Computed values

Calculations on a sheet of beta-PbO in Pbcm (2 layers) with PBE+D3 yield an electron affinity of 2.36 eV.
With DFT-PBEsol, we obtain for an atomically thin sheet of Bi2Sb2SeTe5 an electron affinity of 4.61 eV.
Calculations on a sheet of GeBrI in P3m1 (3 layers) with LDA+SOC (remark: doubtful) yield an electron affinity of 4.03 eV.
Calculations on the (11-20) Al2PAs surface in R3m (7.9 Å thick) with DFT (LDA) yield an electron affinity of 4.52 eV.
Calculations on the (11-20) surface of ferroelectric LiNbO3 in R3c (5.1 Å film) with optB86b-vdW yield an electron affinity of 3.20 eV. In experiments on LiNbO3 (R3c), the electron affinity is 1.5 eV.
Calculations on the (100) Hf2N2O surface in C2/m (17.8 Å thick) with PBE0+D3(BJ) yield an electron affinity of 1.96 eV.
Calculations on the (100) LaAlO3 surface in I4/mcm (10.8 Å thick) with WC yield an electron affinity of 2.44 eV.
Calculations on a sheet of Sb4S3Se3 in Pm (1 layer) with HSE06+D3(BJ) (remark: doubtful) yield an electron affinity of 4.26 eV.
With DFT (LDA), we obtain for an atomically thin sheet of α-SnSe in Pnma (4 ML) an electron affinity of 4.07 eV. In experiments on SnSe (orthorhombic (GeS-type, Pnma)), the electron affinity is 4.03 eV ((100) face, photoemission plus optical absorption).
Calculations on the (110) surface of CsKTe3 in Cmc21 (20.8 Å film) with PW91 yield an electron affinity of 3.62 eV.
Calculations on an atomically thin sheet of BN in Fmm2 (4 ML) with rev-vdW-DF2 yield an electron affinity of 2.21 eV. In the lab, BN (cubic, F-43m) shows an electron affinity of -0.3 eV.
With PW91, we obtain for the (100) Ga3P2As surface in I-4m2 (7.7 Å thick) an electron affinity of 4.04 eV.
With DFT-PBEsol, we obtain for an atomically thin sheet of Ge4SSe3 an electron affinity of 3.40 eV.
Calculations on the (100) KAuCl4 surface in I4/mcm (3.5 Å thick) with DFT (LDA) yield an electron affinity of 5.24 eV.
Calculations on the (110) surface plane of orthorhombic tridymite (SiO2) in C222_1 (13.2 Å thick) with HSE06@PBE yield an electron affinity of 4.41 eV. Experiment gives SiO2 (amorphous) an electron affinity of 0.9 eV (300 K, approximate).
Calculations on an atomically thin sheet of Hf2ZrSe6 in P-31m (1L nanosheet) with PBE0@PBE yield an electron affinity of 4.36 eV.